Computed values

compound & symmetry & system & observed & functional & remark & result \\
\hline
YNbSe4 & P-4m2, no. 115 & - & - & MACE-MPA-0 (machine-learned potential) & doubtful & ΔHf -0.92 eV/atom \\
HfTi2VO8 & P2, no. 3 & -2% uniaxial deformation along [010] & - & LDA & - & V/N 11.5 Å³ per atom \\
BaHgSe2 & R-3m, no. 166 & - & BaHgSe2 (Pmc21): band gap = 1.56 eV (optical diffuse reflectance spectroscopy) & GGA-PBEsol & doubtful & theoretical minimum direct energy gap 2.332 eV \\
TiW & Cmmm & -3% uniaxial strain along [010] & - & r²SCAN & - & density of electronic states g(E) within roughly 0.2 eV on either side of the Fermi level 1.323 states/eV per atom; mean magnitude of the group velocity on the Fermi surface 4.108 10⁵ m/s; strain-induced change in total energy 12.56 meV atom⁻¹; stress along the uniaxial loading direction (positive for tension) -7.928 GPa \\